Computed values

Calculations on Zn substituting for Cd (site 1 of 2) in Ba2Cd2Sb3 (C2/m) (1 in 8) with hybrid DFT (HSE06) yield a calculated widest gap near the Fermi level of 0.459 eV and a calculated gap between filled and empty levels of 0.459 eV. With hybrid DFT (HSE06), we obtain for the (101) face of CoLaSb2 (P4/nmm) (4.0 Å slab) a density of states within about 0.2 eV of the Fermi level of 0.182 states/eV per atom, a spin polarisation near the Fermi level of 8.96 % and a largest spin moment on one atom of 1.928 μB. With DFT (PBEsol), we obtain for Sr2AgCuO4 (P4/mmm) a calculated band gap of 0.0 eV. With rev-vdW-DF2, we obtain for Ag3Pt2Sc3 (P-62m) a density of states within about 0.4 eV of the Fermi level of 0.600 states/eV per atom. Calculations on a neutral In-site vacancy (VIn) (next to 4 Pt) in In3PtBa (P4/nmm) (30-atom host supercell) with DFT (r2SCAN) yield a density of states within about 0.4 eV of the Fermi level of 0.456 states/eV per atom. With HSEsol, we obtain for PoHgSe2 (C2/m) a calculated smallest direct gap of 1.091 eV and a hole mass (harmonic mean over directions) of 0.494 m_e. Calculations on SnAuAg (F-43m) with hybrid DFT (HSE06) yield a calculated band gap of 0.0 eV. With r2SCANh, we obtain for Ta substituting for V in H2VO3 (C2/c) (25% Ta) a calculated gap between filled and empty levels of 0.000 eV, a net spin moment of the cell of 4 μB and a largest spin moment on one atom of 1.189 μB. With PET-OMat-S (machine-learned potential), we obtain for Hf2Mn3Fe (P63/mmc) a volume of 14 Å³/atom. Calculations on SnAu2Y2 (P42/mnm) with r2SCAN+rVV10 yield an energy of formation of -0.9 eV/atom. Calculations on a neutral Hg-site vacancy (VHg) in HgMgTe2 (P-4m2) (32-atom cell, chemical potentials of the pure elements) with DFT (PBEsol) (remark: doubtful) yield a defect formation energy of 2.0 eV. Calculations on the (001) face of Al3Ir (Cmcm) (12.7 Å slab) with r2SCAN+rVV10 yield a density of states within about 0.2 eV of the Fermi level of 0.360 states/eV per atom. With rVV10, we obtain for a sheet of Ta2Se (P4/nmm) (3 layers) a cleavage energy of 0.6 J/m2. With r2SCAN+D3(BJ), we obtain for a Bi atom occupying a Hf lattice site (BiHf) (5-fold site) in Hf3S4Te2 (C2/m) (1 of 9 replaced) a substitution energy of 4.2 eV. With PET-OMAD-S (machine-learned potential), we obtain for a neutral Zn-site vacancy (VZn) in ZnLaMg4 (Pmma) (24-atom cell, chemical potentials of the pure elements) a defect formation energy of 0.6 eV. With PET-MAD-S 1.6 (machine-learned potential), we obtain for CuPtLa2Ge4 (Amm2) a shear modulus (Hill average) of 35.45 GPa, a Young's modulus (Hill average) of 92.64 GPa, a Poisson's ratio (Hill average) of 0.306, a longitudinal speed of sound in a polycrystal of 3.905 km/s, a transverse speed of sound in a polycrystal of 2.063 km/s and an elastic Debye temperature of 250.4 K. Calculations on Fe5Si3 (P63/mcm) with PBEsol+DMFT yield a largest lasting moment of a d shell in the paramagnet of 1.048 μB and a largest instantaneous moment of a d shell of 1.985 μB. With hybrid DFT (HSE06), we obtain for SnSrBa3S5 (Cm) an onset of strong absorption (10 per μm) of 2.223 eV, a refractive index at 193 nm of 2.075 and an extinction coefficient at 193 nm of 1.184. Calculations on V-phase AlSc2Si2 with r2SCAN+rVV10 yield a calculated band gap of 0.0 eV. Calculations on the (001) surface of Ca2MgO3 (Immm) (9.8 Å film) with SevenNet-l3i5+D3(BJ) (machine-learned potential) yield a surface energy of 1.7 J/m2. Calculations on a two-dimensional crystal of TiSe2 (titanium diselenide) (P63/mmc) (number of layers: 3) with HSE12s yield a calculated band gap of 0.0 eV. Experiment gives TiSe2 (single layer, (1x1) normal phase, P-3m1) a band gap of 0.1 eV (monolayer, film, 300 K, ARPES). Calculations on a neutral Mn vacancy in CuMnSeTe (Cm) (32-atom cell, from the pure elements) with DFT (PBEsol) yield a defect formation energy of 1.1 eV. Calculations on neutral N in an interstitial position (N_i) in Al6MoTi (P4/mmm) (32-atom host supercell) with DFT (r2SCAN) yield a largest shift of a host atom of 0.128 Å. With HSEsol, we obtain for a neutral Sn-on-Pt antisite defect (SnPt) (next to 6 Se) in Pt2SnS2Se4 (Cm) (36-atom host supercell) a calculated widest gap near the Fermi level of 1.081 eV and a calculated gap between filled and empty levels of 1.081 eV. Calculations on Al2InPSb2 (P3m1) with DFT (PBEsol) yield a density of states within about 0.2 eV of the Fermi level of 0.047 states/eV per atom, a shear modulus (Hill average) of 27.20 GPa, a Young's modulus (Hill average) of 70.17 GPa, an elastic constant C11 of 93.56 GPa, an elastic constant C12 of 36.98 GPa and an elastic constant C13 of 32.33 GPa. Calculations on Ni3CoFe6 (P4mm) with SevenNet-l3i5 (machine-learned potential) yield an energy of formation of -0.1 eV/atom. With DFT (r2SCAN), we obtain for Zn7MgO8 (Cm) a lattice constant a of 21.53 Å, a lattice constant b of 3.243 Å and a lattice constant c of 5.605 Å. With hybrid DFT (HSE06), we obtain for a Zn atom occupying an Al lattice site (ZnAl) (next to 3 Cu and 3 Pt) in Al6CuNiPt2 (P3m1) (1 of 24 replaced) a substitution energy of 0.5 eV. With DFT-LDA, we obtain for the (11-20) face of BaLiP (P-6m2) (17.5 Å slab) an ionization energy of 3.0 eV. Calculations on the (11-20) face of NiPdLa2Sb2 (P-6m2) (6.7 Å slab) with vdW-DF2 yield an electron affinity of 3.9 eV. Calculations on a (110) slab of CoCaLiH6 (roughly 9 Å in thickness, outermost H sites occupied by Br) with DFT (r2SCAN) yield a net moment of 0.1 μB/atom. With r2SCAN+rVV10, we obtain for the (001) face of V (vanadium) (Im-3m) (10.4 Å slab) (remark: doubtful: it includes the strain energy of another functional's geometry) a surface energy of 2.9 J/m2. As measured, V (bcc, Im-3m) has a mean surface energy of 2.5 J/m².